{"compound": "Ba2CaPbS4", "space_group": "P2/m, no. 10", "method": "r²SCAN", "remark": "doubtful", "orientationally averaged effective hole mass (harmonic average) [m_e]": 0.643}
{"compound": "Ti2C (dititanium carbide)", "space_group": "P42/mnm, no. 136", "method": "optB86b-vdW", "cell volume per atom [A^3/atom]": 13.1}
{"compound": "SnSeTe", "space_group": "P3m1, no. 156", "method": "HSE03", "calculated VBM–CBM gap [eV]": 0.00}
{"compound": "Cu8SnSi", "space_group": "P4/m", "method": "r²SCAN", "cell volume per atom [A^3/atom]": 12.5}
{"compound": "W6IrNi", "space_group": "Pm-3", "method": "HSE06", "E_f [eV atom⁻¹]": 0.15}
{"compound": "Hf2SnN", "space_group": "R-3m, no. 166", "system": "keeping the Ti2SnN lattice", "method": "PET-MAD-S 1.6 (machine-learned potential)", "remark": "without LO-TO splitting", "ω_max(Γ) [cm-1]": 629}
{"compound": "BaSr4N2Te2", "space_group": "C2/m, no. 12", "method": "PBEsol0", "cell volume per atom [A^3/atom]": 30.6}
{"compound": "KYS2", "space_group": "R-3m, no. 166", "system": "+2% (11-20) biaxial strain", "method": "r²SCAN", "energy difference ΔE with respect to the unstrained lattice [meV atom⁻¹]": 6.153, "average in-plane normal stress (+ tensile, − compressive) [GPa]": 1.849}
{"compound": "In2Al4P3Sb3", "space_group": "P3m1, no. 156", "system": "keeping the In2Ga4P3Sb3 lattice", "method": "PET-OMAD-S (machine-learned potential)", "lowest Γ-point phonon frequency excluding acoustic modes (imaginary reported as negative) [cm-1]": 30.22}
{"compound": "Y3LuB4", "space_group": "Cm, no. 8", "method": "PET-OMAD-S (machine-learned potential)", "bulk modulus [GPa]": 74}
{"compound": "MnFeNiGa", "space_group": "F-43m, no. 216", "system": "external pressure of 10 GPa", "method": "r²SCAN", "a-axis lattice constant [Å]": 5.625, "mass density [g/cm³]": 8.926, "mean nearest-neighbour distance [Å]": 2.436, "smallest first-neighbour distance of manganese [Å]": 2.436, "maximum distance from Mn to its first-shell neighbors [Å]": 2.436, "relative volume variation [%]": -4.789, "experiment": "MnFeNiGa (F-43m) at ambient pressure: a = 5.799 Å (powder X-ray diffraction)"}
{"compound": "MgScNi", "space_group": "I4mm, no. 107", "method": "r²SCAN", "remark": "without LO-TO splitting", "ω_max(Γ) [cm-1]": 282}
{"compound": "GaAl2BN4", "space_group": "I-4", "method": "PBEsol", "lowest Γ-point phonon frequency excluding acoustic modes (imaginary reported as negative) [cm-1]": 282.1, "mean high-frequency relative permittivity": 5.126, "lattice thermal conductivity (κxx + κyy + κzz)/3 at 300 K [W/m-K]": 70.89, "κL perpendicular to c at 300 K [W/m-K]": 74.10, "κph ∥ c at 300 K [W/m-K]": 64.48, "isotropic average of the lattice thermal conductivity tensor at 300 K in the absence of isotopic disorder [W/m-K]": 75.25}
{"compound": "WPtCu", "space_group": "P4/nmm, no. 129", "system": "+2% (110) biaxial strain", "method": "MACE-MPA-0 (machine-learned potential)", "remark": "without LO-TO splitting", "ω_max(Γ) [cm-1]": 196}
{"compound": "Ti2Si", "space_group": "I4/mcm", "method": "LDA", "E_f [eV atom⁻¹]": -0.73}
{"compound": "ZnHg3Se2Te2", "space_group": "Cmm2", "method": "vdW-DF3-opt1", "cell volume per atom [A^3/atom]": 30.4}
{"compound": "Na4BaP2", "space_group": "R-3m", "method": "TASK", "orientationally averaged effective hole mass (harmonic average) [m_e]": 1.013}
{"compound": "GaAlB2P4", "space_group": "Pm, no. 6", "system": "-2.4% (100) biaxial strain", "method": "HSE06", "maximum distance from P to its first-shell neighbors [Å]": 2.315, "lattice strain perpendicular to the (100) planes [%]": 1.092}
{"compound": "Hf5ZrO3", "space_group": "P31m, no. 157", "method": "PET-OMat-S (machine-learned potential)", "cell volume per atom [A^3/atom]": 15.6}
{"compound": "CsCoS2", "space_group": "Immm, no. 71", "system": "-3.6% axial strain along [001] at fixed cross-section", "method": "PBEsol", "calculated VBM–CBM gap [eV]": 0.00}
{"compound": "RbLiSnCl6", "space_group": "P312", "system": "-1.6% biaxial strain in the (0001) plane", "method": "HSE06", "calculated lowest direct band-gap energy E_dir [eV]": 4.526, "energy difference ΔE with respect to the unstrained lattice [meV atom⁻¹]": 1.432, "average in-plane normal stress (+ tensile, − compressive) [GPa]": -0.475}
{"compound": "C15 NbCr2", "method": "r2SCAN+rVV10", "cell volume per atom [A^3/atom]": 13.7, "experiment": "volume 14.13 Å³/atom (diffraction)"}
{"compound": "Y4CS3", "space_group": "I4/mmm, no. 139", "method": "HSE06", "calculated VBM–CBM gap [eV]": 0.00}
{"compound": "Al8Sb5As3", "space_group": "R3", "method": "r2SCAN+D4", "orientationally averaged effective hole mass (harmonic average) [m_e]": 0.124, "mixing energy relative to AlAs and AlSb in the Pa-3 structure [meV atom⁻¹]": 30.94}
{"compound": "stannite-type Cu2HgGeTe4", "method": "HSE06", "calculated lowest direct band-gap energy E_dir [eV]": 0.433, "orientationally averaged effective hole mass (harmonic average) [m_e]": 0.115}
{"compound": "GaAl2P2As", "space_group": "I-4m2, no. 119", "system": "+1.5% (001) biaxial strain", "method": "PBEsol", "energy difference ΔE with respect to the unstrained lattice [meV atom⁻¹]": 3.550, "average in-plane normal stress (+ tensile, − compressive) [GPa]": 1.774}
{"compound": "CdAlAsS", "space_group": "R3m, no. 160", "method": "r²SCAN", "mass density [g/cm³]": 4.288, "mean nearest-neighbour distance [Å]": 2.400, "a-axis lattice constant [Å]": 4.056, "unit-cell edge length c [Å]": 20.09, "mean distance between the aluminum site and the 4 closest atoms [Å]": 2.416}
{"compound": "Ir4Bi4TeSe3", "space_group": "R3, no. 146", "method": "PET-OMAD-S (machine-learned potential)", "cell volume per atom [A^3/atom]": 21.5}
{"compound": "HPbSI", "space_group": "C2/m, no. 12", "method": "DD-r2SCANH", "calculated VBM–CBM gap [eV]": 3.02}
{"compound": "Ga2AlNP2", "space_group": "Imm2", "method": "r²SCAN", "E_f [eV atom⁻¹]": -0.56}
{"compound": "Ca2Hf3O8", "space_group": "C2/m, no. 12", "system": "+1.5% shear deformation between [100] and [010]", "method": "r²SCAN", "ε(0)": 14.6}
{"compound": "Y4Hf3ZrAs4", "space_group": "C2/m, no. 12", "method": "PBEsol", "E_f [eV atom⁻¹]": -1.02}